Crystal; Symmetry; System; expt.; Method; Remark; Computed Eg [eV]
orthorhombic Al3As2Sb; Imm2, #44; (010) face, slab thickness = 12.4 Å; -; revTPSS; -; 0.54
rutile-type silica; -; (110) face, slab thickness = 15.0 Å; bulk SiO2 (P42/mnm): optical gap 8.75 eV (single crystal, 290 K, optical absorption threshold); r²SCAN; -; 4.78
demicheleite-(Cl) (bismuth sulfochloride); -; -; band gap 1.89 eV (experimental value quoted from Springer Materials); HSE; -; 2.52
triclinic SnGe4CSi14; P1, #1; -; -; revPBE; -; 0.39
rhombohedral Ni8TiGeSi6; R3, #146; -; -; revTPSS; -; 0.00
monoclinic SnGeO4; P2_1/c, #14; (001) face, slab thickness = 5.0 Å; -; HSE06@PBE; -; 2.33
orthorhombic AlGa2N3 (aluminum gallium nitride); Imm2, #44; (100) face, slab thickness = 4.7 Å; AlGa2N3 (alloy, P63mc): band gap 4.09 eV (film, photoluminescence peak); HSE06@PBE; -; 2.53
cubic ScGa intermetallic; Pm-3m, #221; -; -; DFT-LDA; -; 0.00
monoclinic Al3In3SbAs4P; Cm, #8; -; -; RPBE; -; 0.48
monoclinic HfSSe; P2_1/m, #11; -; -; DFT-LDA; -; 0.41
tetragonal In2SbAs; P-4m2, #115; -; InAs0.50Sb0.50 (alloy, zinc blende, F-43m): band gap 0.11 eV (film, 5 K, magneto-infrared transmission); PBE+D4; -; 0.00
rhombohedral bismuth(III) selenide; -; two-dimensional crystal, 2-layer; Bi2Se3 (tetradymite-type, 6 quintuple layers, R-3m): optical gap 0.5 eV (few layers, film, 6 layers, optical absorption); PBE0@PBE; -; 1.35
Cs2SnICl5; I4mm; -; -; B3LYP; -; 2.95
orthorhombic sodium bismuth sulfide; Fdd2, #43; (010) face, slab thickness = 5.8 Å; NaBiS2 (alloy, Fm-3m): band gap 1.4 eV (nanostructure, optical absorption); GGA-PBEsol; -; 0.99
In2Ga2AlSbAs4; Cm; -; -; TPSS; doubtful: so small a gap may close between the k-points; 0.09
Ru; Im-3m; -; Ru (hexagonal, P63/mmc): band gap 0 eV (a metal, no gap); DFT-LDA; -; 0.00